cubic SrTiO3 (Pm-3m); DFT (PBE); volume 12.3 A^3/atom [experiment: volume 11.91 Å³/atom (diffraction)]
Bi1 Cl12 Cs4 Ta1 (R-3m), under biaxial strain of -0.5% in the (0001) plane; DFT (PBE); harmonic average of the effective mass of holes over crystal directions 3.255 m_0; energy relative to the unstrained structure 0.063 meV atom⁻¹; average in-plane stress (σxx + σyy)/2 (tensile > 0) -0.059 GPa
ordered In0.5Ga0.5S (R3m); PET-OMAD-S+D3(BJ) (machine-learned potential); compression modulus 42 GPa
Na5Cl3Br2 (Immm); HSE06@PBE; calculated direct band gap 5.489 eV